According to GW (G0W0@PBE), ordered GaTe0.25Se0.75 (P3m1, trigonal) has a calculated band gap of 1.20 eV. According to GGA-PBE, GeSi2C3 (C2/m, monoclinic) has a calculated band gap of 0.00 eV. According to r2SCAN meta-GGA, CrZr4C2N3 (I4/mmm, tetragonal) has a calculated band gap of 0.00 eV. At the HSE06@PBE level, In4N3Cl3 (Cm, monoclinic) ((001) biaxial strain, ε = -0.5%) (remark: doubtful: the step to a band edge, which was taken from another method's bands, may not hold here) shows a calculated band gap of 0.59 eV. At the GGA-PBEsol level, ordered InTe0.5S0.5 (Cm, monoclinic) shows a calculated band gap of 0.00 eV. At the MS2 level, Ni3RuSi4 (Pm, monoclinic) shows a calculated band gap of 0.00 eV. According to GLLB-SC, ZrHf2S5Se (P3m1, trigonal) has a calculated band gap of 1.33 eV. At the optB88-vdW level, NbMo2TiS8 (P3m1, trigonal) (ε_[1-100] = -2%, uniaxial) shows a calculated band gap of 0.00 eV. At the GW (G0W0@PBE) level, Al2GaScN4 (P3m1, trigonal) shows a calculated band gap of 4.15 eV. According to r2SCANh, Ga4PN3 (P-43m) (at 15 GPa) has a calculated band gap of 0.73 eV. According to DFT-LDA, InAu3O2 (Pmma) (+2.25% uniaxial strain along [001]) has a calculated band gap of 0.00 eV. At the PBE0@PBE level, Ca3AsBr3 (Pm-3m) shows a calculated band gap of 3.31 eV. At the HSE06@PBE level, K2NiF4-type SnSr2O4 (I4/mmm, tetragonal) ((001) biaxial strain, ε = +2%) shows a calculated band gap of 4.24 eV. When unstrained SnSr2O4 (Cmce) is measured, the optical gap is 4.6 eV (roughly, at an unstated temperature, by optical absorption). According to GGA-PBE, InAlSc4N6 (C2/m, monoclinic) has a calculated band gap of 0.94 eV. According to DFT-LDA, NbIr2RuO8 (Cmm2, orthorhombic) (ε_[001] = +1.6%, uniaxial) has a calculated band gap of 0.00 eV. At the GGA-PBE level, Ta2LiNaO6 (R3, rhombohedral) shows a calculated band gap of 3.45 eV.